Simulation summary

## Ruddlesden-Popper Ba2ZrO4 in I4/mmm
DD-r²SCANH results
calculated widest gap near the Fermi level: 5.649 eV
calculated gap between filled and empty levels: 5.649 eV

## 1T-titanium disulfide, Mo atom occupying a Ti lattice site, 1 out of 9
HISS results
calculated widest gap near the Fermi level: 0.567 eV
calculated gap between filled and empty levels: 0.000 eV
net spin moment of the cell: 2 μB
largest spin moment on one atom: 1.690 μB
expt.: undoped TiS2 (1T, P-3m1): band gap = 0.17 eV

## tetragonal ScAgTe2 in P-42_1m, neutral Te monovacancy, 32-site supercell
hybrid DFT (HSE06) results
calculated widest gap near the Fermi level: 1.062 eV
calculated gap between filled and empty levels: 1.062 eV

## triclinic Pb3CdSn2Se6 in P1, Ga atom occupying a Pb lattice site (site 1 of 3), 1 out of 6
hybrid DFT (HSE06) results
calculated widest gap near the Fermi level: 0.231 eV
calculated gap between filled and empty levels: 0.000 eV

## ilmenite-type calcium stannate
GW (G₀W₀@HSE06) results
calculated widest gap near the Fermi level: 5.588 eV
calculated gap between filled and empty levels: 5.588 eV
expt.: band gap = 4.4 eV (powder, optical absorption)

## rhombohedral NaCa2AgBr6 in R3
GAM results
calculated widest gap near the Fermi level: 3.447 eV
calculated gap between filled and empty levels: 3.447 eV

## B3 zinc oxide, Pb atom occupying a Zn lattice site, doped with 6.25% lead
DD-PBE0 results
calculated widest gap near the Fermi level: 2.717 eV
calculated gap between filled and empty levels: 2.717 eV
expt.: undoped ZnO (zinc blende, F-43m): band gap = 3.27 eV

## tetragonal U2SiGeO8 in I-4
AK13 results
calculated widest gap near the Fermi level: 2.001 eV
calculated gap between filled and empty levels: 0.000 eV

## Sn2TiO4 in P42/mbc, Ni substituting for Sn, 1 in 8
hybrid DFT (HSE06) results
calculated widest gap near the Fermi level: 1.861 eV
calculated gap between filled and empty levels: 1.861 eV
net spin moment of the cell: 2 μB
largest spin moment on one atom: 1.666 μB
expt.: undoped Sn2TiO4 (P42/mbc): band gap = 1.5 eV (powder, surface photovoltage spectroscopy)

## orthorhombic Cd2SeTe in Pmm2, neutral Cd monovacancy (site 3 of 6), 24-site supercell
hybrid DFT (HSE06) results
remark: doubtful: the cell, or its vacuum, may be too small for this result
calculated widest gap near the Fermi level: 1.586 eV
calculated gap between filled and empty levels: 1.586 eV

## orthorhombic Na2CdBr4 in Cmmm, Rb atom occupying a Na lattice site, 1 out of 8
DD-RSH-CAM results
calculated widest gap near the Fermi level: 6.093 eV
calculated gap between filled and empty levels: 6.093 eV

## rhombohedral KCdN3O6 in R3
DFT (r2SCAN) results
calculated widest gap near the Fermi level: 2.679 eV
calculated gap between filled and empty levels: 2.679 eV

## monoclinic Cs2Hg3Se4 in C2/m
evGW0@PBEsol results
calculated widest gap near the Fermi level: 1.992 eV
calculated gap between filled and empty levels: 1.992 eV
expt.: Cs2Hg3Se4 (Ibam): band gap = 2.6 eV

## M'-type yttrium tantalate
DD-r²SCANH results
calculated widest gap near the Fermi level: 6.715 eV
calculated gap between filled and empty levels: 6.715 eV
expt.: optical gap = 5.1 eV (at an unstated temperature, from absorption and luminescence, on a powder)

## Sr3Mg2Cu2As4 in P-3m1
r²SCAN0 results
calculated widest gap near the Fermi level: 1.805 eV
calculated gap between filled and empty levels: 1.805 eV

## B20 RuGe in P2_13
hybrid DFT (HSE06) results
calculated widest gap near the Fermi level: 0.633 eV
calculated gap between filled and empty levels: 0.633 eV
expt.: band gap = 0.15 eV (B20 cubic, ceramic, electrical resistivity)

## cubic pyrochlore calcium pyroniobate
DFT-PBEsol results
calculated widest gap near the Fermi level: 1.711 eV
calculated gap between filled and empty levels: 1.711 eV
expt.: Ca2Nb2O7 (phase not stated): band gap = 4.3 eV (powder)

## orthorhombic Ca3Sn2O7 in Cmc2_1, N atom occupying an O lattice site (next to 2 Ca and 2 Sn), 1 out of 14
DFT (LDA) results
remark: doubtful
calculated widest gap near the Fermi level: 1.760 eV

## BiSb3SeTe5, Mg atom occupying a Sb lattice site (site 2 of 3) in a sheet, 1 out of 6
DFT (r2SCAN) results
calculated widest gap near the Fermi level: 0.944 eV
calculated gap between filled and empty levels: 0.000 eV

## tetragonal In5Al2As7 in I-4m2
MGGAC results
calculated widest gap near the Fermi level: 1.558 eV
calculated gap between filled and empty levels: 1.558 eV

## triclinic Ga6AlAs4Sb3 in P1, neutral As antisite on the Sb site (site 3 of 3), 28-site supercell
M06-SX results
calculated widest gap near the Fermi level: 1.082 eV
calculated gap between filled and empty levels: 1.082 eV

## rhombohedral Li2TlBiCl6 in R-3, neutral Tl self-interstitial, 30-site supercell
r²SCAN+rVV10 results
calculated widest gap near the Fermi level: 2.136 eV
calculated gap between filled and empty levels: 1.103 eV

## trigonal calcium magnesium nitride in P-3m1
hybrid DFT (HSE06) results
calculated widest gap near the Fermi level: 3.284 eV
calculated gap between filled and empty levels: 3.284 eV
expt.: band gap = 3.2 eV (trigonal P-3m1, powder, 300 K, diffuse reflectance)

## β-magnesium silicide, Ca atom occupying a Mg lattice site, 1 out of 16
DFT-PBEsol results
calculated widest gap near the Fermi level: 0.277 eV
calculated gap between filled and empty levels: 0.277 eV
expt.: undoped Mg2Si (antifluorite, Fm-3m): band gap = 0.78 eV